Computed values

Task: estimate the r2SCAN result for orthorhombic SiSn (Fmmm) (+0.8% isotropic strain within the (010) plane).
Answer: volume 29 Å³/atom

Q: What does HSE06+D3(BJ) give for trigonal Ga₃Al₃TeSe₂S₃ (P31m) (-1% isotropic strain within the (0001) plane)?
A: The volume is 23 Å³/atom.

Q: What does LDA give for monoclinic NaSr₂AcTe₄ (P2/m)?
A: The volume is 35 Å³/atom.

Task: estimate the r2SCAN result for Sc2AlN3 (Immm).
Answer: volume 10 Å³/atom

Task: estimate the PET-OMat-S (machine-learned potential) result for CsZnCuSe2 (Cmme).
Answer: volume 29 Å³/atom

Q: What does r2SCAN give for Ga3BP4 (R3m)?
A: The volume is 18 Å³/atom.

Task: estimate the MS0 result for BaCdBiBr (R-3m).
Answer: volume 36 Å³/atom

Q: What does MS-B86bl give for rhombohedral CsLuSeTe (R3m)?
A: The volume is 36 Å³/atom.

Task: estimate the PBEsol result for monoclinic MgVO₂ (C2/m).
Answer: volume 9 Å³/atom

Task: estimate the TM result for trigonal NbTiN (P31m).
Answer: volume 13 Å³/atom

Q: What does r2SCAN give for monoclinic BaAl₂O₄ (C2)?
A: The volume is 15 Å³/atom.
As measured, BaAl2O4 (P6322) has a volume of 14.88 Å³/atom (diffraction).

Task: estimate the EAM (force field) result for Pd3CoAg2 (P4/mmm).
Answer: volume 15 Å³/atom

Task: estimate the LDA result for tetragonal Al₂PAs (P4̄m2) (-1.2% strain applied along the [001] axis).
Answer: volume 21 Å³/atom

Task: estimate the AM05 result for TaVSn2 (I4mm) (at 1 GPa).
Answer: volume 20 Å³/atom

Task: estimate the PBEsol result for cubic HfNbAl₄ (F4̄3m).
Answer: volume 16 Å³/atom

Task: estimate the LDA result for tetragonal Cs₂SnBr₄I₂ (I4/mmm).
Answer: volume 35 Å³/atom

Task: estimate the PBEsol result for monoclinic HfSnO₄ (P2₁/c).
Answer: volume 12 Å³/atom

Task: estimate the r²SCAN+SOC result for rhombohedral BaSiF₆ (R3̄m) (+2% strain applied along the [0001] axis).
Answer: volume 13 Å³/atom
As measured, unstrained BaSiF6 (R-3m) has a volume of 13.08 Å³/atom (diffraction).

Q: What does r²SCAN+rVV10 give for tetragonal CdAg₂ZrS₄ (I4̄)?
A: The volume is 24 Å³/atom.

Q: What does HSEsol give for tetragonal Nb₂Pt (P4/nmm)?
A: The volume is 17 Å³/atom.

Q: What does r²SCAN+rVV10 give for monoclinic AuTlI₄ (C2/m)?
A: The volume is 39 Å³/atom.

Task: estimate the MS-PBEl result for orthorhombic InSbO₄ (Cmcm).
Answer: volume 15 Å³/atom

Task: estimate the HSE06 result for tetragonal ZrCuAl₅ (P4/mmm).
Answer: volume 17 Å³/atom

Q: What does r2SCAN give for rhombohedral SrCa₃Rh₆Zn₂ (R3m)?
A: The volume is 18 Å³/atom.

Q: What does PBEsol give for orthorhombic Na₂CaCl₄ (Cmmm)?
A: The volume is 26 Å³/atom.

Q: What does PBEsol give for monoclinic LuSc₂S₄ (C2/m)?
A: The volume is 20 Å³/atom.

Q: What does HSE06 give for orthorhombic PtNiSi₂ (Pmc2₁)?
A: The volume is 13 Å³/atom.

Task: estimate the rVV10 result for L12 AuAg₃ (Pm3̄m).
Answer: volume 18 Å³/atom

Q: What does PBEsol give for tetragonal ZnAl₂Te₄ (P4̄2m)?
A: The volume is 30 Å³/atom.

Task: estimate the PBEsol result for cubic Ru₂GaAl (Fm3̄m).
Answer: volume 13 Å³/atom

Q: What does r2SCAN give for tetragonal Pt₂Cu (I4/mmm)?
A: The volume is 14 Å³/atom.

Task: estimate the HISS+SOC result for monoclinic In₃GaAs₃Sb (Pm) (-0.75% strain applied along the [001] axis).
Answer: volume 28 Å³/atom